BiAg3Se3 [R3c] by PET-OMAD-S+D3(BJ) (machine-learned potential) => bulk modulus 43 GPa
ZnHg2TeS2 [Imm2] by r2SCAN => bulk modulus 56 GPa
ordered Al0.5In0.5N [P-4m2] by MACE-MPA-0 (machine-learned potential) => bulk modulus 156 GPa
ordered ZnTe0.25S0.25Se0.5 [Pm] by Stillinger-Weber (force field) => bulk modulus 80 GPa
ZrMoN2 [P-6m2] by MACE-MPA-0 (machine-learned potential) (remark: doubtful: it relaxed to a cell whose proportions differ from the given one's by over 8%) => bulk modulus 222 GPa
Cu2Ti3CrS8 [R-3m] by SevenNet-0 (machine-learned potential) => bulk modulus 90 GPa
PbSi2Ge3 [P3m1] by PET-OMat-S (machine-learned potential) => bulk modulus 52 GPa
ordered Cd0.8Zn0.2Se0.2S0.8 [Cm] by PET-OMAD-S (machine-learned potential) => bulk modulus 60 GPa
Ge3As4 [P-43m] by PET-OMAD-S (machine-learned potential) => bulk modulus 45 GPa
Ga3ScO6 [R-3] by PBEsol => bulk modulus 172 GPa
Fe2MoTi [P4/mmm] by PET-OMat-S (machine-learned potential) => bulk modulus 196 GPa
zinc-blende SiGe [F-43m] by GFN1-xTB (tight binding) => bulk modulus 76 GPa
Si2GeC [I2_12_12_1] by GFN1-xTB (tight binding) => bulk modulus 118 GPa
SnSeS [Imma] by PET-MAD-S 1.6 (machine-learned potential) => bulk modulus 43 GPa
ordered Hf0.5Ti0.5Ge [Amm2] by PET-OMat-S (machine-learned potential) => bulk modulus 116 GPa
Ni2CoTiSi2 [Pmc2_1] by LDA => bulk modulus 206 GPa
Ga6N5As [P3m1] by PET-MAD-S 1.6 (machine-learned potential) => bulk modulus 154 GPa
AlCuTi [P3m1] by PBE => bulk modulus 106 GPa
In2AlScO6 [R3] by PBEsol => bulk modulus 181 GPa
CoMnAs [Pmm2] by PET-OMat-S (machine-learned potential) => bulk modulus 124 GPa
ScCsBr2Cl [P4/mmm] by PET-MAD-S 1.6 (machine-learned potential) => bulk modulus 32 GPa
MgAl [R-3m] by PET-MAD-S 1.6 (machine-learned potential) => bulk modulus 54 GPa
TiTa2NbCo8 [P3m1] by MACE-MPA-0 (machine-learned potential) => bulk modulus 207 GPa
cubic ZrSrO3 [Pm-3m] by SevenNet-l3i5 (machine-learned potential) => bulk modulus 154 GPa [measured: ZrSrO3 (Pnma): bulk modulus 157 GPa (powder, quoted from McKnight et al. and Knight and Bull)]
rock-salt BaSe by PBE => bulk modulus 36 GPa [measured: bulk modulus 43 GPa (high-pressure x-ray diffraction)]
Na2BaMgPNO8 [P3] by PBE => bulk modulus 72 GPa
HfGeO4 [P2/c] by MACE-MPA-0 (machine-learned potential) => bulk modulus 165 GPa [measured: HfGeO4 (I41/a): bulk modulus 242 GPa (high-pressure angle-dispersive powder X-ray diffraction)]
ordered NiGe0.5Si0.5 [P2_1/m] by PET-OMat-S (machine-learned potential) => bulk modulus 146 GPa
Ga2B2Sb3P [Fmm2] by PET-OMat-S (machine-learned potential) => bulk modulus 73 GPa
Cd4STe2Se [Pmm2] by LDA => bulk modulus 53 GPa
Sn3Ge2Si4C3 [Cm] by MACE-MPA-0 (machine-learned potential) (remark: doubtful: it relaxed to a cell whose proportions differ from the given one's by over 8%) => bulk modulus 76 GPa
NaTaO3 [R-3] by PBE => bulk modulus 79 GPa